DFT results

| Formula | Symmetry | Case | Functional | Remark | Atomic volume [Å^3/atom] | measured |
|---|---|---|---|---|---|---|
| ordered Ge0.2Sn0.8Se0.2Te0.8 | I4mm | - | PBEsol | - | 29.2 | - |
| Hg2AgAlTe4 | I-42m | - | r²SCAN | - | 33.0 | - |
| AgInTeSe | I2_12_12_1 | - | SevenNet-0 (machine-learned potential) | - | 32.1 | - |
| MgLaAl2 | P4/mmm | - | r²SCAN | - | 23.7 | - |
| Sc3Zn2Ga | P-3m1 | - | BEEF-vdW | - | 18.9 | - |
| InAl5AsSb5 | P3m1 | - | r²SCAN | - | 29.3 | - |
| CoPt3 | Pm-3m | (001) biaxial strain, ε = +1.5% | PET-OMat-S (machine-learned potential) | - | 14.8 | unstrained CoPt3 (Pm-3m): volume 14.06 Å³/atom (diffraction) |
| SrCaSn3O8 | Cm | - | r²SCAN | - | 14.4 | - |
| chalcopyrite ZnSnAs2 | - | - | PET-OMat-S (machine-learned potential) | - | 26.3 | volume 25.04 Å³/atom (diffraction) |
| KNO3 | R32 | - | HSE06 | - | 17.8 | KNO3 (R3m): volume 15.92 Å³/atom (diffraction) |
| MgTa2O6 | P42/mnm | - | PET-OMat-S+D3(BJ) (machine-learned potential) | - | 11.5 | volume 11.38 Å³/atom (diffraction) |
| V5Fe | Cmmm | - | PBEsol | - | 12.3 | - |
| V4LiCuC2 | P-6m2 | - | WC | - | 12.1 | - |
| Al5P3As2 | R3m | -1.2% biaxial strain in the (0001) plane | PBEsol | - | 21.0 | - |
| SrFe2C2 | I4/mmm | - | MACE-MPA-0 (machine-learned potential) | - | 13.1 | - |
| La2InCd | P4/mmm | - | r²SCAN | - | 30.8 | - |
| Lu6WO12 | R-3 | - | PET-OMAD-S (machine-learned potential) | - | 12.9 | - |
| CuNbO3 | C2/m | - | r2SCAN+D3(BJ) | - | 13.3 | volume 13.54 Å³/atom (diffraction) |
| ordered Cd0.8Zn0.2S | I-4m2 | - | PBEsol | - | 23.5 | - |
| AgMg3Zn2 | Amm2 | - | OFR2 | - | 17.2 | - |
| antiperovskite Co3MgC | - | - | r²SCAN | doubtful: the cell isn't fully relaxed | 11.0 | - |
| WRu2Ir | Cmcm | - | r²SCAN | - | 14.1 | - |
| MgCN2 | R-3m | (0001) biaxial strain, ε = +2.25% | r²SCAN | - | 11.2 | - |
| full-Heusler Sr2AuBi | - | - | SOGGA | - | 30.0 | - |
| V2Sn | I4/mmm | at 9 GPa | PBEsol | - | 14.6 | - |
| MnCoNi10 | C2/m | - | MEAM (force field) | - | 11.1 | - |
| ordered TiPtSi0.5Ge0.5 | P-4m2 | - | PET-OMAD-S (machine-learned potential) | - | 16.9 | - |
| TiIr5P | P4/mmm | - | r²SCAN | - | 14.3 | - |
| ordered CsCuS0.5Se0.5 | Amm2 | - | r²SCAN | - | 35.3 | - |
| Ta2Se5 | Cmmm | - | optB86b-vdW | - | 28.2 | - |
| YNi2In4 | I4/mmm | - | PBEsol | - | 19.0 | - |
| Mg2SiO4 | Cmc2_1 | - | LC-ωPBE | - | 8.6 | Mg2SiO4 (Pnma): volume 10.34 Å³/atom (diffraction) |